First-principles data

Formula & Space group & Case & Method & Antiferromagnetic ordering temperature T_N by total-energy mapping [K] & experiment \\
\hline
Mo2O3 & R-3c & transition: Néel & r2SCAN+U fit to orders, Monte Carlo & 771 & - \\
double perovskite barium nickel tungstate & - & transition: Néel & r2SCAN+U fit to orders, Monte Carlo & 32 & - \\
rhombohedral SrNi₄O₈ & No. 166 & transition: Néel & r2SCAN+U fit to orders, Monte Carlo & 4.0 & - \\
GdNbO4 & C2/c & transition: Néel & r2SCAN fit to orders, Monte Carlo & 2.0 & Néel temperature = 1.67 K \\